Simulation summary

Compound & Space group & Case & measured & Method & Remark & Result \\
\hline
Zn$_{2}$HgCd$_{2}$S$_{5}$ & R3m, No. 160 & - & - & DD-r2SCANH & - & calculated band gap 2.07 eV \\
NbSi & Cmcm, No. 63 & - & - & DFT (PBEsol) & - & volume 15.1 Å³/atom \\
TaFeF$_{6}$ & Fm$\bar{3}$m, No. 225 & - & - & DFT (PBEsol) & - & density of states within about 0.2 eV of the Fermi level 0.600 states/eV per atom; spin polarisation near the Fermi level -100 %; largest spin moment on one atom 3.285 μB \\
NaTlZnS2 & C2/m & - & - & r2SCAN+SOC & - & hole mass (harmonic mean over directions) 0.515 m_e \\
Ag$_{2}$PtNiO$_{4}$ & P2/m, No. 10 & uniaxial [010] strain of +1.5% & - & HSE06 hybrid DFT & - & longest distance from Ni to its first shell of neighbours 1.903 Å; mean transverse strain -0.339 % \\
CdBeZn2S4 & P3m1 & +2.25% shear strain between [1-100] and [0001] & - & r2SCAN meta-GGA & - & energy relative to the unstrained cell 0.787 meV/atom; shear stress 0.571 GPa \\
AuPt$_{2}$Mg$_{3}$ & P4/mmm, No. 123 & - & - & DFT (PBEsol) & - & volume 16.0 Å³/atom \\
Ga$_{2}$ZnLa & R$\bar{3}$m, No. 166 & - & - & r2SCAN meta-GGA & - & resistivity times mean free path, ρλ (in the basal plane) 19.72 10⁻¹⁶ Ω m²; resistivity times mean free path, ρλ (along c) 19.84 10⁻¹⁶ Ω m² \\
Cd5ZnSeS3Te2 & Cm & -1% biaxial strain in the (010) plane & - & PET-OMAD-S (machine-learned potential) & - & energy relative to the unstrained cell 1.267 meV/atom; mean in-plane stress, positive in tension -0.736 GPa \\
MgBaSe$_{2}$ & Cmcm, No. 63 & - & - & DFT (PBEsol) & - & formation energy -1.63 eV/atom \\
BiMgK & P4/nmm, No. 129 & at 4 GPa & BiMgK (P4/nmm) at ambient pressure: band gap 0.02 eV (single crystal, 5.2 K, scanning tunnelling spectroscopy) & RS-DDH & - & calculated band gap 1.55 eV \\
potassium azide & R$\bar{3}$m, No. 166 & - & - & DFT-LDA & - & mean electron effective mass 1.00 m_e \\
Al$_{2}$InPAs$_{2}$ & Imm2, No. 44 & at 2 GPa & - & GLLB-SC & - & calculated smallest direct gap 2.896 eV \\
MgCd2Zn3Se6 & Cm & - & - & DD-RSH-CAM & - & calculated smallest direct gap 2.363 eV \\
LuH$_{2}$Cl & R$\bar{3}$m, No. 166 & - & - & DFT-LDA & - & hole mass (harmonic mean over directions) 0.164 m_e \\
Ga2Al2N3Sb & Cmm2 & - & - & DFT (PBEsol) & without LO-TO splitting & highest zone-center phonon frequency 548 cm-1 \\